Calculated properties

GePbS3 (Cc, #9)
functional: DFT-r2SCAN
mean atomic volume: 27.8 Å³/atom

AgAl2Cl8K (I-4, #82)
functional: r2SCAN+rVV10
mean atomic volume: 24.8 Å³/atom

Ni2Sc2Sn (P4/mbm, #127)
functional: r2SCAN+rVV10
mean atomic volume: 16.6 Å³/atom
expt.: volume 17.00 Å³/atom (diffraction)

Cs2RbCoCl6 (Fm-3m), no spin
functional: r2SCAN+rVV10
mean atomic volume: 29.5 Å³/atom

LaRuN2 (P4/mmm)
functional: DFT-PBEsol
mean atomic volume: 13.6 Å³/atom

Cl4FInZr (C2/m, #12)
functional: DFT-r2SCAN
mean atomic volume: 26.6 Å³/atom

AsO5Ta (P212121, #19)
functional: DFT-r2SCAN
mean atomic volume: 15.2 Å³/atom

Zn2Sn4As5 (P-3m1)
functional: r2SCAN+rVV10
mean atomic volume: 22.3 Å³/atom

Li2PdPt (P-6m2, #187)
functional: optB86b-vdW
mean atomic volume: 13.7 Å³/atom

sodium tellurite (P21/c, #14)
functional: r2SCAN+rVV10
mean atomic volume: 14.2 Å³/atom
expt.: volume 14.67 Å³/atom (diffraction)

cesium hexachloromolybdate(IV) (I4/mmm, #139)
functional: r2SCAN+rVV10
mean atomic volume: 29.3 Å³/atom
expt.: Cs2MoCl6 (Fm-3m): volume 29.58 Å³/atom (293 K, diffraction)

CsI3Sc (P63/mmc, #194)
functional: vdW-DF-cx
mean atomic volume: 38.5 Å³/atom

Cd4ScZr3 (Im-3m, #229)
functional: DFT-r2SCAN
mean atomic volume: 21.6 Å³/atom

AsBa3La9Se15 (R3, #146)
functional: r2SCAN+rVV10
mean atomic volume: 27.9 Å³/atom

F3InSn (P21/c, #14)
functional: DFT-r2SCAN
mean atomic volume: 20.9 Å³/atom

Cl3CsLu (P63/mmc, #194)
functional: r2SCAN+rVV10
mean atomic volume: 29.0 Å³/atom